Computed values

O4 Rb4 Sn1 in P-1, [100] axis strained uniaxially by +2% by PBE → energy relative to the unstrained cell 0.471 meV/atom, uniaxial stress, positive in tension 0.253 GPa
Ag1 Co1 in P-6m2, spin-restricted by PBE (remark: doubtful) → density of states within about 0.4 eV of the Fermi level 2.063 states/eV per atom
B1 ZnO by PBE → density 6.676 g/cm³, mean distance to the nearest neighbour 2.163 Å, lattice constant a 4.326 Å, mean distance from the Zn site to its 6 nearest neighbours 2.163 Å [experiment: density = 6.91 g/cm³ (rock salt), a = 4.28 Å (rock salt, high-pressure allotrope)]
Li2 Pd7 Pt7 in C2 by PBEsol → lattice constant a 9.458 Å, lattice constant b 5.445 Å, lattice constant c 9.441 Å, density 15.37 g/cm³, mean distance to the nearest neighbour 2.703 Å, β of the conventional cell 109.3 °
Li2 Nb1 O6 Ta1 in R3 by PBE (remark: doubtful) → electron effective mass 3.07 m_e
Ga6 S1 Se5 in Cm by PBE+D3 (remark: doubtful: it includes the strain energy of another functional's geometry) → formation energy -0.62 eV/atom
MgZn4S4Se in R3m by PBEsol → electron effective mass 0.16 m_e
tetragonal GeO₂ by PBEsol+D3(BJ) → volume 9.4 Å³/atom [experiment: volume = 9.22 Å³/atom (diffraction)]
WMo3S7Se in P3m1 by r2SCAN+rVV10 → calculated band gap 0.61 eV
gamma-TiAl, at the lattice parameters of TiGa by PBEsol → bulk modulus 142 GPa [experiment: unstrained TiAl (γ, P4/mmm): bulk modulus = 110 GPa (298 K)]
NbN in P63mc by PBE → volume 13.2 Å³/atom [experiment: NbN (Fm-3m): volume = 10.52 Å³/atom (diffraction)]
N2 Si1 Zn1 in R3m by MACE-MPA-0 (machine-learned potential) → shear modulus (Hill average) 86.73 GPa, Young's modulus (Hill average) 221.0 GPa, elastic constant C11 294.4 GPa, elastic constant C12 105.5 GPa, elastic constant C13 75.31 GPa, elastic constant C33 367.7 GPa